Simulation summary

1. orthorhombic Li1 Lu1 Se4 Sn2 (space group Cmmm): r2SCAN+rVV10 volume 24.9 Å³ per atom
2. Cu2ThTe3 (space group Cmcm): r2SCAN+rVV10 volume 25.1 Å³ per atom
3. cubic Hf1 Re2 Ta1 (space group Fm3̄m): r²SCAN volume 16.7 Å³ per atom
4. Cu2HgI4 (space group I-4): r2SCAN+D4 volume 32.8 Å³ per atom; vs experiment: Cu2HgI4 (I-42m): volume = 32.45 Å³/atom (diffraction)
5. rhombohedral B1 Hf4 Se3 (space group R3m): r²SCAN volume 18.1 Å³ per atom
6. monoclinic Fe1 Rb1 Se2 (space group C2/c): r2SCAN+rVV10 volume 29.0 Å³ per atom
7. monoclinic O8 Sc1 Ta2 Tb1 (space group P2): r²SCAN volume 12.2 Å³ per atom
8. orthorhombic Au1 Ca1 Cl1 S1 (space group Cmme): r2SCAN+rVV10 volume 22.0 Å³ per atom
9. tetragonal Ac1 Ca1 H1 Sn1 (space group P4/nmm): r2SCAN+rVV10 volume 26.1 Å³ per atom
10. hexagonal Si3 Y5 (space group P6₃/mcm): r2SCAN+rVV10 volume 24.6 Å³ per atom
11. monoclinic F2 O3 Sn2 (space group C2/m): r²SCAN volume 13.5 Å³ per atom
12. cubic Hf1 Ru2 Ta1 (space group Fm3̄m): r²SCAN volume 16.2 Å³ per atom